DFT results

Calculations on Ga4PAsSb2 (space group P-4m2) with PBEsol yield a formation energy of -0.18 eV per atom.
Calculations on InP (space group Cmc21, No. 36) with GFN1-xTB (tight binding) yield a volume of 26.7 Å³ per atom. Experimentally, InP (F-43m) has a volume of 25.03 Å³/atom (diffraction).
With r2SCAN, we obtain for NaAgTiF6 (space group P312) (remark: without LO-TO splitting) a highest Γ-point phonon frequency of 583 1/cm.
Calculations on Se5Ta2 (space group C2/c, No. 15) with SevenNet-l3i5+D3(BJ) (machine-learned potential) yield a volume of 22.9 Å³ per atom.
Calculations on NiAs-type IrSn with r2SCAN (remark: without LO-TO splitting) yield a highest Γ-point phonon frequency of 172 1/cm.
Calculations on CsRbTe2 (space group Pmc21, No. 26) (+2% (001) biaxial strain, out-of-plane dimension fixed) with GLLB-SC yield a theoretical VBM–CBM gap of 2.22 eV.
Calculations on CaLaNi2As2 (space group P-3m1) with r2SCAN (remark: without LO-TO splitting) yield a highest Γ-point phonon frequency of 251 1/cm.
With r²SCANh, we obtain for AgAlAuInS2Se2 (space group C2, No. 5) (remark: doubtful: the cell and its end members may not have kept one structure) an E_mix (ref. Au2InAlS2Se2 and Ag2InAlS2Se2, both C2) of 10.22 meV per atom.
Calculations on AsGaInP (space group Pm, No. 6) with WC (remark: doubtful: it includes the strain energy of another functional's geometry) yield a formation energy of -0.25 eV per atom.
With PBEsol+DMFT, we obtain for L12 CoPt3 (biaxial ε_∥ = +3%, (001) plane) a maximum PM-phase persistent d-shell moment of 1.816 μB and a maximum equal-time d-shell moment of 1.999 μB.
Calculations on HgK2Te2 (space group I4/mmm, No. 139) with HSE06 yield a theoretical minimum direct energy gap of 2.361 eV and an optical transition energy (median) of 5.381 eV.
With MACE-MPA-0 (machine-learned potential), we obtain for Ca2HfZrP4 (space group P2/m) a wavenumber of the lowest-lying optical phonon at the Brillouin zone centre (negative if imaginary) of 92.37 1/cm.
With SOGGA, we obtain for RuTi4 (space group I4/m, No. 87) a theoretical VBM–CBM gap of 0.00 eV.
With HSE06, we obtain for CuPd3 (space group Pm-3m, No. 221) a theoretical VBM–CBM gap of 0.00 eV.
Calculations on Y6Al5InO18 (space group Cm) with MACE-MPA-0 (machine-learned potential) yield a volume of 12.4 Å³ per atom.
With PBEsol, we obtain for LaLiSTe (space group P3m1, No. 156) a total (electronic + ionic) dielectric constant of 12.3.
Calculations on CoMn2Pd3Ti3Zr3 (space group Cmm2, No. 35) with PBEsol (remark: doubtful: it relaxed to a cell whose proportions differ from the given one's by over 8%) yield a longitudinal wave velocity of the polycrystalline aggregate of 5.225 km s⁻¹, a polycrystalline shear wave velocity of 2.283 km s⁻¹ and a Debye temperature (elastic) of 309.6 K.
Calculations on NaAuO2 (space group Cmcm) with HSE06 yield a volume of 15.2 Å³ per atom.
Calculations on CHf2N2Zr (space group Imm2, No. 44) with PBEsol yield a formation energy of -1.64 eV per atom.
With r2SCAN, we obtain for Au2GeMnSe4 (space group I-42m, No. 121) a volumetric mass density of 6.901 g/cm^3, a mean nearest-neighbour distance of 2.476 angstrom, a unit-cell edge length a of 5.821 angstrom, a unit-cell parameter c of 11.89 angstrom and an average nearest-neighbor distance around Au (CN = 4) of 2.593 angstrom.
Calculations on BaLa2Pt (space group R3m) with HSE12s yield a wavenumber of the lowest-lying optical phonon at the Brillouin zone centre (negative if imaginary) of 26.82 1/cm.
With PBEsol, we obtain for InGaSTe (space group Pm) (remark: without LO-TO splitting) a highest Γ-point phonon frequency of 315 1/cm.
Calculations on InSe (space group Pnnm, No. 58) with r2SCAN yield an incompressibility of 25 GPa. In experiments on InSe (γ, R3m), the bulk modulus is 24 GPa (single crystal, single-crystal XRD).
Calculations on AgLa5 (space group P4/mmm, No. 123) with optB88-vdW yield a second-order elastic constant C33 of 36.66 GPa, a second-order elastic constant C44 of 22.83 GPa, a ν (Hill average) of 0.299, a longitudinal wave velocity of the polycrystalline aggregate of 2.851 km s⁻¹, a polycrystalline shear wave velocity of 1.526 km s⁻¹ and a Debye temperature (elastic) of 155.3 K.